{"compound": "cubic LiCl (lithium chloride)", "space_group": "#216", "lab value": "LiCl (Fm-3m): volume 17.00 Å³/atom (diffraction)", "method": "hybrid DFT (HSE06)", "volume [Å³ per atom]": 20.6}
{"compound": "In2SbAsSn2S2", "space_group": "Pm", "method": "DFT (PBEsol)", "volume [Å³ per atom]": 28.1}
{"compound": "orthorhombic Ag₃Ti₃Hf₃HgMg₂", "space_group": "#35", "method": "hybrid DFT (HSE06)", "volume [Å³ per atom]": 19.3}
{"compound": "ScGe2", "space_group": "Cmcm", "method": "DFT (r2SCAN)", "volume [Å³ per atom]": 18.4}
{"compound": "hexagonal Ba-Mg-In-Ga compound Ba₃Mg₃In₂Ga", "space_group": "#189", "method": "PET-MAD-S 1.6 (machine-learned potential)", "volume [Å³ per atom]": 32.6}
{"compound": "orthorhombic In₂CuSbSe₂", "space_group": "#22", "method": "DFT (PBEsol)", "volume [Å³ per atom]": 27.4}
{"compound": "TiNbSe", "space_group": "P4/nmm", "method": "rVV10", "volume [Å³ per atom]": 19.2}
{"compound": "monoclinic Zr-Ir-Co compound ZrIr₂Co", "space_group": "#12", "method": "DFT (PBEsol)", "volume [Å³ per atom]": 14.4}
{"compound": "hexagonal Cs₂AgAuTe₂ (cesium silver gold telluride)", "space_group": "#187", "method": "DFT (r2SCAN)", "volume [Å³ per atom]": 37.4}
{"compound": "tetragonal BeAg₂SnTe₄ (beryllium silver tin telluride)", "space_group": "#82", "method": "DFT (PBEsol)", "volume [Å³ per atom]": 29.3}
{"compound": "InGeS3", "space_group": "P-31m", "method": "r2SCAN+D3(BJ)", "volume [Å³ per atom]": 22.5}
{"compound": "cubic Au-Sn-Bi compound AuSnBi", "space_group": "#216", "method": "DFT (r2SCAN)", "volume [Å³ per atom]": 27.2}
{"compound": "tetragonal GaIn₄As₄N", "space_group": "#87", "method": "DFT (r2SCAN)", "volume [Å³ per atom]": 20.3}
{"compound": "orthorhombic Ca₃Al₂Si₂ (calcium aluminum silicide)", "space_group": "#71", "lab value": "volume 23.85 Å³/atom (diffraction)", "method": "DFT (r2SCAN)", "volume [Å³ per atom]": 24.5}
{"compound": "L12 CrCo3", "space_group": "Pm-3m", "method": "HISS", "remark": "doubtful: the cell isn't fully relaxed", "volume [Å³ per atom]": 12.8}
{"compound": "orthorhombic ordered LaPd₂Zn₁.₅Hg₀.₅", "space_group": "#21", "method": "BEEF-vdW", "volume [Å³ per atom]": 21.2}